WMoSe3Te (P3m1), -0.75% uniaxial strain along [1-100] by GLLB-SC => theoretical band gap 1.03 eV
Mo2Ni3Ag3 (Pm) by DFT-PBEsol => theoretical band gap 0.00 eV
PtSi (P63/mmc), at 12 GPa by DFT-PBE => theoretical band gap 0.00 eV; vs experiment: PtSi (B31, Pnma) at ambient pressure: band gap 0 eV (a metal, no gap)
SrPbTi2O6 (P4/mmm), -2.4% biaxial strain in the (001) plane by hybrid DFT (HSE06) => theoretical band gap 3.03 eV; vs experiment: Pb0.5Sr0.5TiO3 (alloy): optical gap 3.55 eV (film)
Mg3ZnO4 (Pm-3m) by HSE03 => theoretical band gap 3.94 eV
HfTiO4 (C2), +2% biaxial strain in the (001) plane by optB88-vdW => theoretical band gap 2.61 eV; vs experiment: HfTiO4 (orthorhombic, Pbcn): optical gap 3.42 eV (nanostructure, nanocrystalline sputtered film, allowed indirect transition, optical transmission)
GeSiO4 (P63mc) by mBJ => theoretical band gap 7.10 eV
La2O3 (P-3m1), +2.4% biaxial strain in the (10-10) plane, other dimensions held by DFT-PBE => theoretical band gap 3.83 eV; vs experiment: unstrained La2O3 (P-3m1): band gap 6.0 eV (indirect, approximate)
MoWSe4, 2D sheet by DFT (LDA) => theoretical band gap 1.56 eV
SrZrO3 (Imma) by hybrid DFT (HSE06) => theoretical band gap 5.08 eV
Zn2In2O5 (P63/mmc), +2% biaxial strain in the (0001) plane by PBE0@PBE => theoretical band gap 3.02 eV; vs experiment: Zn2In2O5 (phase not stated): band gap 2.9 eV (3.6e+20 carriers per cm³)
BiSb (P2/m), +4.5% shear strain between [001] and [010] by hybrid DFT (HSE06) => theoretical band gap 0.00 eV
SrNbO3 (P4/mbm) by LDA (VWN) => theoretical band gap 0.00 eV
Al2PAs (R3m), -1.5% biaxial strain in the (0001) plane by DFT-PBEsol => theoretical band gap 1.10 eV
BaSrTi2O6 (Amm2) by DFT-PBE => theoretical band gap 2.00 eV; vs experiment: Ba0.5Sr0.5TiO3 (alloy, Pm-3m): optical gap 3.2 eV (film, spin-coated at 8000 rpm on Si, annealed at 850 C, Tauc plot from reflectance)
Cu2InGaO4 (P-3m1) by r2SCAN+rVV10 => theoretical band gap 0.82 eV
In3GaN4 (Pc) by DFT (r2SCAN) => theoretical band gap 0.39 eV
RuCu (P-6m2), on the lattice of CoCu by DFT-PBE => theoretical band gap 0.00 eV
Ga4AlN5 (I-4m2) by MS2 => theoretical band gap 1.98 eV; vs experiment: Al0.2Ga0.8N (alloy, P63mc): band gap 3.81 eV (film, photoluminescence peak)
TiMoRh3Co3 (P-4m2) by DFT-PBEsol => theoretical band gap 0.00 eV
zinc-blende ZnS (F-43m) by PBE+D3(BJ) => theoretical band gap 2.18 eV; vs experiment: band gap 3.7 eV (295 K, optical transmission)
W2Se3S (Cm) by optB88-vdW => theoretical band gap 1.00 eV
KCr3O8 (C2/m), +2% uniaxial strain along [001], other dimensions held by DFT-PBEsol => theoretical band gap 0.29 eV
TiSi3O8 (Immm) by hybrid DFT (HSE06) => theoretical band gap 3.59 eV